crystal & space group & case & theory & remark & result & measured \\
\hline
ordered ZnS$_{0.875}$Se$_{0.125}$ & P3m1, No. 156 & - & HSE06@PBE & - & computed lowest direct band-gap energy E$_{dir}$ 2.742 eV & - \\
Mn2SeTe & R-3m & - & PBE & - & maximum site-projected spin moment 4.132 μB & - \\
BaCaHf2O6 & P4/mmm & - & PBE & - & calculated density 7.341 g/cm³; average nearest-neighbour interatomic distance 2.230 Å; a-axis lattice constant 4.147 Å; length of lattice vector c 8.292 Å; mean distance d$_{avg}$ of the 12 nearest atoms from the Ca site 2.893 Å & - \\
Si6 Ta1 W1 Zr1 & P2, No. 3 & - & PET-OMAD-S (machine-learned potential) & without LO-TO splitting & top zone-centre optical mode 397 cm-1 & - \\
C3 Hf1 Ta1 W1 & C2/c, No. 15 & - & PBE & - & N(E) within ~0.4 eV of E$_{F}$ 0.351 states/eV per atom & - \\
BiSbSe3 & - & sheet & PBE & - & computed bandgap energy 0.57 eV & - \\
Co2 Pd1 & Immm, No. 71 & ε$_{biax}$ = -1.5% in the (001) plane & SevenNet-0 (machine-learned potential) & doubtful: it relaxed to a cell whose proportions differ from the given one's by over 8% & energy relative to the unstrained structure 4.189 meV atom⁻¹; average in-plane normal stress (+ tensile, − compressive) -3.477 GPa & - \\
Ge1 Li1 O5 Ta1 & C2/c, No. 15 & - & PBEsol & doubtful & hole effective mass (harmonic mean over directions) 3.640 m0 & - \\
Ta2O5 & Pmmn & +2.25% biaxial strain in the (010) plane, other dimensions held & CHGNet 0.3.0 (machine-learned potential) & - & energy relative to the unstrained structure 15.46 meV atom⁻¹; average in-plane normal stress (+ tensile, − compressive) 7.144 GPa & - \\
ordered MoS$_{1.5}$Te$_{0.5}$ & P$\bar{6}$m2, No. 187 & ε$_{biax}$ = -2% in the (0001) plane & PBE+D3(BJ) & - & a-axis lattice constant 3.163 Å; length of lattice vector c 25.19 Å; calculated density 6.327 g/cm³; average nearest-neighbour interatomic distance 2.474 Å; shortest S–X distance (X in the first shell) 2.402 Å; largest S–ligand distance in the first coordination shell 2.404 Å & - \\
Hf1 Pt1 Se2 Te2 & Pm, No. 6 & - & PBE+D3(BJ) & - & mean distance d$_{avg}$ of the 6 nearest atoms from the Pt site 2.665 Å & - \\
C1 Ti1 W1 & P3m1, No. 156 & - & PBEsol & - & lowest zone-center optical phonon frequency (negative if imaginary) 185.9 cm-1 & - \\
Al1 Cr3 N1 & Pm$\bar{3}$m, No. 221 & at the lattice parameters of Cr$_{3}$GaN & r2SCAN & - & N(E) within ~0.2 eV of E$_{F}$ 0.496 states/eV per atom; spin polarisation in the vicinity of the Fermi level -33.36 %; maximum site-projected spin moment 1.913 μB & - \\
Al1 Ga2 In1 Sb4 & R3m, No. 160 & ε$_{biax}$ = +1.5% in the (0001) plane & r2SCAN & - & computed bandgap energy 0.18 eV & - \\
Ge1 Hf2 O8 Sn1 & Cmm2, No. 35 & - & PBEsol & - & lowest zone-center optical phonon frequency (negative if imaginary) 88.53 cm-1; one-third of the trace of the high-frequency dielectric tensor 4.661; directionally averaged long-wavelength refractive index 2.159 & - \\
Li5PS4Cl2 & Amm2 & +0.75% uniaxial strain along [010] & PBE & - & volume per atom 19.0 Å^3/atom & - \\
Cl1 Co1 Mg1 P1 & I$\bar{4}$m2, No. 119 & - & WC & not the ground state; doubtful: it includes the strain energy of another functional's geometry & ΔH$_{f}$ -0.40 eV atom⁻¹ & - \\
ceria (CeO$_{2}$) & Fm$\bar{3}$m, No. 225 & ε$_{biax}$ = -2% in the (111) plane & r2SCAN0 & - & computed lowest direct band-gap energy E$_{dir}$ 4.871 eV & unstrained CeO2 (cubic fluorite, Fm-3m): smallest direct gap 3.27 eV (powder, UV-vis absorption) \\
Al1 Ga3 In1 Sb5 & R3m, No. 160 & ε$_{biax}$ = -2% in the (0001) plane & PBE & - & a-axis lattice constant 4.370 Å; length of lattice vector c 55.15 Å; calculated density 5.241 g/cm³; average nearest-neighbour interatomic distance 2.690 Å; shortest Ga–X distance (X in the first shell) 2.679 Å; largest Ga–ligand distance in the first coordination shell 2.694 Å & - \\
Bi1 O3 Sc1 & P3m1, No. 156 & at the lattice parameters of LuScO$_{3}$ & PBE & - & average nearest-neighbour interatomic distance 2.153 Å; mean distance d$_{avg}$ of the 7 nearest atoms from the Bi site 2.369 Å & - \\
Mg1 Se3 Te2 Zn4 & R3m, No. 160 & - & SevenNet-l3i5 (machine-learned potential) & - & ΔH$_{f}$ -0.66 eV atom⁻¹ & - \\
Fe1 Pt3 Zr2 & R$\bar{3}$m, No. 166 & - & PBEsol & doubtful & N(E) within ~0.2 eV of E$_{F}$ 1.025 states/eV per atom & - \\
GeSi2N4 & Pm & +1.2% biaxial strain in the (100) plane & PBE & doubtful & energy relative to the unstrained structure 3.998 meV atom⁻¹ & - \\
Al1 O6 Pb2 Ta1 & P4/mmm, No. 123 & applied [001]–[110] shear of +4.5% & PBEsol & - & energy relative to the unstrained structure 8.374 meV atom⁻¹; shear stress τ 4.894 GPa & - \\